Computed values

## Au4 Hf1 Mn1 (space group C2/m, #12), +4.5% shear strain between [010] and [100]
OFR2 results
theoretical band gap: 0.00 eV

## NbWSSe3 (space group P3m1), -1.6% biaxial strain in the (0001) plane
BEEF-vdW results
theoretical band gap: 0.00 eV

## Al1 In1 S6 Si2 (space group Cm, #8), -1.2% uniaxial strain along [100]
HSE06+D3(BJ) results
theoretical band gap: 1.88 eV

## Ag2 Cd1 S2 Se2 Si1 (space group Pc, #7)
WC results
theoretical band gap: 0.60 eV

## In3GaSe3S (space group Cm), +0.5% uniaxial strain along [001]
HSE06+D3(BJ) results
theoretical band gap: 1.31 eV

## In1 Zn1 (space group Fd-3m, #227)
HSE06 results
theoretical band gap: 0.00 eV

## Cd3 Hg2 S5 (space group R3m, #160), -1% uniaxial strain along [0001]
HSE06 results
theoretical band gap: 1.13 eV

## ScNbO4 (space group C2/m), on the lattice of AlNbO4
HSE06 results
theoretical band gap: 5.09 eV
expt.: unstrained ScNbO4 (monoclinic wolframite-type, P2/c): band gap = 4.8 eV (powder, UV-vis diffuse reflectance)

## Al1 Ni2 Y1 (space group P63/mmc, #194)
HSE06 results
theoretical band gap: 0.00 eV

## In1 Pt1 Ti6 (space group Pm-3, #200)
HSE06 results
theoretical band gap: 0.00 eV

## Mg2ZnN2 (space group I4/mmm)
LC-ωPBE results
theoretical band gap: 6.17 eV

## Ga2 Hg2 S3 Se1 (space group Cm, #8), on the lattice of In2Ga2S3Se
HSE12s results
theoretical band gap: 0.00 eV